Computed values

| Compound | Space group | Functional | Remark | Cell volume per atom [Å³ per atom] | experiment |
|---|---|---|---|---|---|
| SiS2-type beryllium dichloride | - | PET-OMat (a learned potential that was trained on PBE), at its own relaxed structure and not DFT's | - | 28.2 | volume 22.58 Å³/atom (diffraction) |
| manganese selenophosphate | R-3 | DFT-PBEsol | - | 22.8 | - |
| zinc-blende GaP | F-43m | PET-MAD (a learned potential that was trained on r²SCAN), at its own relaxed structure and not DFT's | - | 20.2 | volume 20.24 Å³/atom (diffraction) |
| RbCu2VS4 | Ama2 | vdW-DF2 | - | 24.8 | volume 22.71 Å³/atom (293 K, diffraction) |
| aluminium tungstate | Pbcn | r²SCAN+D3 | D3 may have made this false | 15.2 | - |
| double perovskite barium zinc tungstate | - | DFT-PBEsol | - | 13.2 | volume 13.37 Å³/atom (diffraction) |
| B2 ruthenium monoaluminide | - | rev-vdW-DF2 | - | 13.4 | volume 13.39 Å³/atom (diffraction) |
| auric chloride | P21/c | HSEsol | - | 28.6 | volume 26.81 Å³/atom (diffraction) |
| barite-type plumbous sulfate | - | BLYP | - | 15.0 | - |
| BaCu2GeS4 | P3121 | DFT (LDA) | - | 20.3 | BaCu2GeS4 (P31): volume 21.65 Å³/atom (diffraction) |
| Sr2CdGe2OS6 | P-421m | BLYP | - | 26.3 | - |
| sodium lutetium sulfide | R-3m | HSEsol | - | 21.2 | volume 21.69 Å³/atom (300 K, diffraction) |